DFT results

At the r²SCAN level, Sb1 Si1 Ta1 (P4/nmm, #129) shows a ρ_calc of 10.05 g/cm3 and a density of states at the Fermi level of 0.20 per eV per atom.
According to r²SCAN, Na3 O4 V1 (R3c, #161) has a high-frequency dielectric constant ε_∞ of 2.82, a lowest optic-mode frequency ω_opt,min of 41 cm^-1, a max. Gamma-point phonon frequency (incl. LO/TO splitting) of 901 cm^-1 and a polar coupling factor 1/ε(∞) − 1/ε(0) of 0.226.
According to GGA-PBEsol, TiSnTe (P4/nmm) has an atomic volume of 21.7 Å^3/atom.
According to GGA-PBEsol, Ca1 Pb1 Tl2 (I4/mmm, #139) has a magnetization M of 0.00 μB per atom.
According to r²SCAN+rVV10, O8 S3 (Cm, #8) has a ρ_calc of 2.25 g/cm3, an energy above the lowest-energy combination of other phases of 44 meV/atom and a cohesive energy per atom of 4.00 eV per atom.
According to r²SCAN, Ir1 Zr3 (I-42m, #121) has an atomic volume of 20.8 Å^3/atom. In the lab, it shows a volume of 20.59 Å³/atom (diffraction).
At the Boltzmann equation in r²SCAN level, Lu2 P4 Zn3 (P63/mmc, #194) (temperature: 300) shows an average κ_L at 300 K (BTE, r2SCAN) of 6.61 W/m·K, a lattice thermal conductivity along the least conductive direction at 300 K (r2SCAN) of 2.61 W/m·K, a maximum-to-minimum directional phonon thermal conductivity ratio at 300 K from the r²SCAN functional of 3.3, a mean fractional phonon linewidth ⟨Γ/ω⟩ at T = 300 K from r²SCAN of 1.9 % and a fractional contribution of intermode tunnelling to κ_ph at T = 300 K from the phonon Boltzmann equation in r2SCAN of 2 %.
According to r²SCAN's bands fitted to HSE06's (with spin-orbit coupling), BeICl (Cmmm) (temperature: 300, bands: hse06, carriers: holes, doping: 19) has a bandgap of the input band structure (HSE06 with SOC) of 5.18 eV.
According to r²SCAN+rVV10, Mo1 S1 Se1 (P-3m1, #164) has a ρ_calc of 5.87 g/cm3, an energy above the lowest-energy combination of other phases of 16 meV/atom and a cohesive energy per atom of 4.78 eV per atom.
At the r²SCAN level, Na3Li9As4 (Pm-3m) shows a formation energy from the elements of -0.73 eV per atom.
According to Boltzmann equation in r²SCAN, CuZn2AlS4 (I-4) (temperature: 300) has a κ_l,avg at T = 300 K (r²SCAN) of 12.5 W/m·K.
At the r²SCAN level, Lu1 Pt1 Si1 (I41md, #109) shows a magnetization M of 0.00 μB per atom.